Simulation summary

Within LDA, orthorhombic Cs₃KAg₄O₄ (space group Imm2) is found to have a volume of 24.2 Å³ per atom. Within LDA, the (010) face of monoclinic Ga₃AlN₄ (space group Cm) (6.3 Å film) is found to have a theoretical band gap of 2.06 eV. In the lab, Ga3AlN4 (alloy, P63mc) shows a band gap of 3.95 eV (film, 106 nm, 300 K, spectroscopic ellipsometry). Within r²SCAN, neutral antisite Sb on the Ag sublattice (SbAg) (3-fold site) in trigonal Ag₅HgSbO₆ (space group P-31c) (26-atom cell) is found to have an average outward displacement of the defect's nearest neighbors of -0.011 Å and a largest host-atom relaxation distance of 0.599 Å. Within HSE06, the (100) surface of Ge5Si (space group Imm2) (4.0 Å film, hydrogen-capped) is found to have an electron affinity (EA) of 2.60 eV. Within PET-OMat-S (machine-learned potential), the (110) face of β-gallium mononitride (6.4 Å film) is found to have a specific surface energy of 1.72 J/m^2. Within PBE, cubic Cu₈O₂SeS (space group F-43m) is found to have a volume of 17.4 Å³ per atom. monoclinic BiInSb₂Te₆ (space group Cm) was studied in r2SCAN+rVV10 (remark: doubtful), where its density of states N(E) averaged over approximately E_F ± 0.2 eV equals 0.047 states/eV per atom. The (110) face of face-centered cubic palladium (5.5 Å film) was studied in PBEsol, where its mean nearest-neighbour distance equals 2.680 Å, its extent of the slab's atomic coordinates along the surface normal equals 3.961 Å and its shortest interatomic distance equals 2.680 Å. tetragonal VTaC₂ (space group P4/mmm) was studied in PET-OMat-S (machine-learned potential) (remark: without LO-TO splitting), where its ω_max(Γ) equals 674 1/cm. Within PET-OMAD-S (machine-learned potential), orthorhombic Mg₃Cu₅ (space group C222) is found to have an enthalpy of formation of -0.01 eV/atom. A sheet of AlCl3 (space group C2/m) (1 layer) was studied in PBE+D3(BJ), where its cleaving energy equals 0.18 J/m^2. The (0001) face of trigonal LiAg₂ (space group P-3m1) (20.5 Å film) was studied in rSCAN (remark: doubtful: it includes the strain energy of another functional's geometry), where its specific surface energy equals 0.73 J/m^2. The (100) face of tetragonal Ni₃Fe (space group I4/mmm) (7.0 Å film) was studied in r²SCAN, where its net magnetic moment μ equals 1.29 μ_B/atom. Within SevenNet-l3i5+D3(BJ) (machine-learned potential), tetragonal Ba₄Hf₂ZrPbO₁₂ (space group I4/mmm) (remark: doubtful: the cell and its end members may not have kept one structure) is found to have a mixing enthalpy with respect to P4/mmm Ba₂HfPbO₆ and P4/mmm Ba₂HfZrO₆ of -4.775 meV/atom. Within r²SCAN, normal spinel magnesium indate is found to have an enthalpy of formation of -2.13 eV/atom. Within revPBE, the (100) face of tetragonal PtCuAl₄ (space group I422) (9.1 Å film) (remark: doubtful) is found to have a density of states N(E) averaged over approximately E_F ± 0.2 eV of 0.305 states/eV per atom. Within PBEsol, cubic SrCaTi₂O₆ (space group Fm-3m) is found to have a volume of 11.6 Å³ per atom. A slab model of the (010) surface of NiSi (nickel monosilicide) (about 10 Å thick, with Pt for the outermost Ni) was studied in PBEsol, where its E_vac − E_F equals 5.06 eV. Within r²SCAN, Ta2NbC3 (space group P-3m1) is found to have a cell parameter a of 3.158 Å and a lattice parameter c of 7.749 Å. Within PBE, a Zn dopant on an Al site (ZnAl) (site 4 of 5) in monoclinic CdAl₇ (space group P2/m) (3.57% Zn) is found to have a cell parameter a of 5.021 Å, a unit-cell edge length b of 2.930 Å, a lattice parameter c of 9.707 Å, an average nearest-neighbor distance at the 12-coordinate dopant site of 2.878 Å and a relative change in volume per atom of -0.225 %. Within r²SCAN, orthorhombic GdYGe₂ (space group Amm2) is found to have a net magnetic moment μ of 1.85 μ_B/atom. Within PBEsol, the (010) face of monoclinic PtNiGe₂ (space group P2₁/c) (11.9 Å film) is found to have a density of states N(E) averaged over approximately E_F ± 0.2 eV of 0.354 states/eV per atom. Within PBEsol, a slab model of the (100) surface of CaPd₂As₂ (about 9 Å thick (on the ordered crystal's own axes), with Si for the outermost As) is found to have a mean nearest-neighbour distance of 2.545 Å, a vertical height h between the lowest and highest atoms of 6.564 Å and a nearest-neighbour distance from a substitution site to the rest of the slab of 2.397 Å. tetragonal MgSc₂S₄ (magnesium scandium sulfide) (space group I4₁/amd) was studied in HSE06, where its theoretical width of the largest electronic gap close to E_F equals 2.624 eV and its theoretical energy of the lowest unoccupied state relative to the highest occupied state equals 2.624 eV. In the lab, MgSc2S4 (Fd-3m) shows a band gap of 3.0 eV (powder, 300 K, optical). Within PBE, the (100) face of orthorhombic Al₅P₃As₂ (space group Imm2) (7.9 Å film) is found to have an electron affinity (EA) of 4.29 eV. Within RPBE, the (110) surface of rock-salt PbSe (space group Fm-3m) (8.8 Å film) is found to have an E_vac − E_VBM of 4.50 eV. Within PET-OMat-S (machine-learned potential), hexagonal Ti₂AlN (space group P6₃/mmc) is found to have a volume of 13.3 Å³ per atom. Within PBEsol0, rhombohedral Mg₂GeSiO₆ (space group R3) is found to have a theoretical width of the largest electronic gap close to E_F of 7.256 eV and a theoretical energy of the lowest unoccupied state relative to the highest occupied state of 7.256 eV. A P dopant on a Se site (PSe) in rhombohedral BiSbSeTe₂ (space group R3m) (1 in 7) was studied in r2SCAN+D4 (remark: doubtful: it includes the strain energy of another functional's geometry), where its substitution energy equals 1.57 eV. Within LDA, trigonal CuSb₂GaTe₅ (space group P3m1) is found to have a density of states N(E) averaged over approximately E_F ± 0.4 eV of 0.359 states/eV per atom. antifluorite Mg2Ge (space group Fm-3m) was studied in PW91 (remark: doubtful: it includes the strain energy of another functional's geometry), where its enthalpy of formation equals -0.30 eV/atom. In the lab, Mg2Ge (Fm-3m) shows a formation enthalpy of -0.399 eV/atom (CaF2 type (C1), 298 K). Within PET-OMat-S (machine-learned potential), neutral antisite As on the Sb sublattice (AsSb) in orthorhombic InGaAsSb (space group Pmm2) (32-atom cell, from the pure elements) is found to have a formation energy of -0.31 eV.